compound, symmetry, experiment, method, result
Be3CoO4, I-42m, -, PET-OMat-S (machine-learned potential), Voigt–Reuss–Hill shear modulus 97.35 GPa; Hill Young's modulus EH 246.0 GPa; C11 262.6 GPa; C12 125.3 GPa; C13 133.9 GPa; C33 249.2 GPa
AlN (aluminium nitride), Fm-3m, "AlN (P63mc): shear modulus = 131 GPa, Young's modulus = 340 GPa (ceramic, 98% AlN), Poisson's ratio = 0.237 (ceramic), longitudinal speed of sound = 10.92 km/s (single crystal, average of measured single-crystal elastic constants)", DFT (r2SCAN), Voigt–Reuss–Hill shear modulus 243.5 GPa; Hill Young's modulus EH 565.6 GPa; E − EWZ 165.6 meV/atom; Poisson's ratio from the Hill-averaged bulk and shear moduli 0.162; vL (polycrystal) 12.06 km s⁻¹
EuZnAlP2, P21/m, -, SevenNet-0 (machine-learned potential), Voigt–Reuss–Hill shear modulus 26.11 GPa; Hill Young's modulus EH 69.50 GPa
layered lithium cobalt dioxide, -, "shear modulus = 80 GPa (pulse-echo ultrasound), Young's modulus = 198 GPa (pulse-echo ultrasound)", DFT (PBEsol), Voigt–Reuss–Hill shear modulus 92.13 GPa; Hill Young's modulus EH 232.0 GPa; C11 369.6 GPa; C12 113.4 GPa; C13 76.02 GPa
Sn2GeSiN4, Cm, -, PET-OMat-S (machine-learned potential), Voigt–Reuss–Hill shear modulus 80.51 GPa; Hill Young's modulus EH 194.4 GPa; highest phonon frequency at q = 0 for the cell used in the calculation 865.0 cm-1
ilmenite potassium metaantimonate, -, -, PET-OMAD-S (machine-learned potential), Voigt–Reuss–Hill shear modulus 32.22 GPa; Hill Young's modulus EH 83.45 GPa; C11 162.1 GPa; C12 76.00 GPa; C13 26.16 GPa; C33 83.95 GPa
CuAl3, Cmmm, -, MACE-MPA-0 (machine-learned potential), Voigt–Reuss–Hill shear modulus 28.70 GPa; Hill Young's modulus EH 78.15 GPa; Poisson's ratio from the Hill-averaged bulk and shear moduli 0.361; vL (polycrystal) 5.752 km s⁻¹; transverse acoustic velocity vT in polycrystalline form 2.680 km s⁻¹; elastic-constant Debye temperature TD 364.2 K
SnGeSiN4, Pm, -, PET-OMAD-S+D3(BJ) (machine-learned potential), Voigt–Reuss–Hill shear modulus 65.52 GPa; Hill Young's modulus EH 172.5 GPa
Ge2Sc2Te5, P-3m1, -, PET-OMat-S (machine-learned potential), Voigt–Reuss–Hill shear modulus 14.41 GPa; Hill Young's modulus EH 38.01 GPa; C11 69.30 GPa; C12 27.70 GPa; C13 20.91 GPa; C33 45.54 GPa
2H-indium monoarsenide, -, "InAs (F-43m): shear modulus = 28 GPa, Young's modulus = 74 GPa", r²SCAN+rVV10, Voigt–Reuss–Hill shear modulus 28.11 GPa; Hill Young's modulus EH 72.90 GPa; C11 101.0 GPa; C12 44.72 GPa; C13 32.20 GPa
Sc3Y2N5, R-3m, -, PET-OMat-S (machine-learned potential), Voigt–Reuss–Hill shear modulus 129.9 GPa; Hill Young's modulus EH 311.8 GPa; C11 346.7 GPa; C12 92.17 GPa; C13 79.77 GPa; C33 362.9 GPa
Ge5C3, P-43m, -, MACE-MPA-0 (machine-learned potential), Voigt–Reuss–Hill shear modulus 60.07 GPa; Hill Young's modulus EH 161.9 GPa; C11 233.5 GPa; C12 149.7 GPa; C44 76.45 GPa; Poisson's ratio from the Hill-averaged bulk and shear moduli 0.348
TaVSi4, P6222, -, PET-OMat-S (machine-learned potential), Voigt–Reuss–Hill shear modulus 124.9 GPa; Hill Young's modulus EH 303.5 GPa; energy relative to the P2 ordering 6.492 meV/atom; Poisson's ratio from the Hill-averaged bulk and shear moduli 0.215; vL (polycrystal) 7.073 km s⁻¹; transverse acoustic velocity vT in polycrystalline form 4.259 km s⁻¹
L11 PtAg, -, -, PET-OMat-S (machine-learned potential), Voigt–Reuss–Hill shear modulus 55.62 GPa; Hill Young's modulus EH 149.4 GPa; relative total energy (P63/mmc phase taken as zero) -5.95 meV/atom; Poisson's ratio from the Hill-averaged bulk and shear moduli 0.343; vL (polycrystal) 3.896 km s⁻¹; transverse acoustic velocity vT in polycrystalline form 1.904 km s⁻¹
CoPtCu, I4mm, -, PET-OMat-S (machine-learned potential), Voigt–Reuss–Hill shear modulus 82.41 GPa; Hill Young's modulus EH 214.6 GPa; C11 321.1 GPa; C12 94.90 GPa; C13 147.9 GPa; C33 213.3 GPa
cubic zirconium(IV) carbide, -, "shear modulus = 165 GPa (NaCl type), Young's modulus = 402 GPa (nanoindentation), C11 = 472 GPa (cubic, single crystal, 298 K), C12 = 100 GPa (rock salt (B1)), C44 = 159.3 GPa (single crystal, 298 K, carbon-deficient, ZrC0.89 to ZrC0.94), Poisson's ratio = 0.2", PET-OMAD-S (machine-learned potential), Voigt–Reuss–Hill shear modulus 141.9 GPa; Hill Young's modulus EH 352.9 GPa; C11 493.6 GPa; C12 97.27 GPa; C44 113.2 GPa; Poisson's ratio from the Hill-averaged bulk and shear moduli 0.244